Computed values

| compound | symmetry | case | functional | remark | enthalpy of formation [eV/atom] | experimental value |
|---|---|---|---|---|---|---|
| Ni3AsF12 | Im-3m | - | PBE+U | - | -2.2 | - |
| Sc5InN6 | No. 12 | - | PET-OMat-S (machine-learned potential) | - | -1.6 | - |
| MoB2 | No. 194 | - | r²SCAN+rVV10 | doubtful: it includes the strain energy of another functional's geometry | -0.3 | MoB2 (hexagonal, P6/mmm): formation enthalpy = -96.2 kJ/mol (298 K) |
| BaFe2Te3 | No. 63 | - | AM05 | doubtful: it includes the strain energy of another functional's geometry | -0.5 | - |
| Co3Ni2Si10 | No. 12 | - | PBE | doubtful: it includes the strain energy of another functional's geometry | -0.4 | - |
| Li2CoSi2O6 | No. 15 | - | PBE+U | - | -2.7 | - |
| ZrMoN2 | P-6m2 | - | PBEsol | - | -1.1 | - |
| MoVC2 | No. 164 | - | SevenNet-0 (machine-learned potential) | - | -0.3 | - |
| LiMg4As3 | No. 187 | - | revPBE | - | -0.4 | - |
| Pb2Si2CGe3 | Cmm2 | - | r²SCAN+rVV10 | doubtful: it includes the strain energy of another functional's geometry | 0.4 | - |
| Ru2Rh | No. 71 | - | SevenNet-l3i5 (machine-learned potential) | - | 0.1 | - |
| MoWO6 | No. 99 | - | PBE | - | -2.0 | - |
| VNbCN | No. 156 | - | PET-OMat-S (machine-learned potential) | - | -0.7 | - |
| MgLu2TiO6 | No. 123 | - | SevenNet-l3i5 (machine-learned potential) | - | -2.9 | - |
| TiW3Al2C2 | P-3m1 | P-3m1 order with 17% unlike pairs | PBEsol | - | -0.3 | - |
| Hf3Zr5N8 | No. 187 | P-6m2 order with 12% unlike pairs | r²SCAN | - | -2.0 | - |
| KLiNb2S6 | No. 155 | - | PBEsol | - | -0.9 | - |
| Ni2Si | No. 225 | - | PBE | - | -0.4 | Ni2Si (orthorhombic, Pnma): formation enthalpy = -34.1 kcal/mol (298 K) |
| FePtNi6 | No. 225 | - | PBEsol | doubtful: it includes the strain energy of another functional's geometry | 0.0 | - |
| Hf2S3Se | P3m1 | - | optB88-vdW | - | -1.8 | - |
| GeSiCSn | P3m1 | - | rev-vdW-DF2 | - | 0.4 | - |
| MnFe6Pt | Cmmm | - | PBE | - | 0.0 | - |
| Zr2Si4CGe5 | No. 156 | - | PBE | - | 0.3 | - |
| HfAlTaN3 | No. 156 | - | PET-OMat-S (machine-learned potential) | - | -1.3 | - |
| TiMoTe4 | No. 31 | - | LDA | doubtful: it includes the strain energy of another functional's geometry | -0.4 | - |
| CaBe3Co | No. 63 | - | PBE | - | 0.2 | - |
| ScMgBiSb | No. 129 | - | PET-OMat-S (machine-learned potential) | - | -0.4 | - |
| cubic SrTiO3 | Pm-3m | started as Pmmm | PBE | - | -3.1 | formation enthalpy = -1684 kJ/mol (cubic) |
| NaHSO4 | No. 14 | - | PBE | - | -1.5 | NaHSO4 (triclinic, P-1): formation enthalpy = -1.666 eV/atom |
| Mg3Sn | Pm-3m | - | LDA | - | -0.2 | - |
| LiCl | No. 194 | - | PET-OMAD-S+D3(BJ) (machine-learned potential) | - | -1.9 | LiCl (Fm-3m): formation enthalpy = -408.5 kJ/mol (compiled standard enthalpy) |
| Nb6CoZn6 | R-3m | - | PBE | - | -0.1 | - |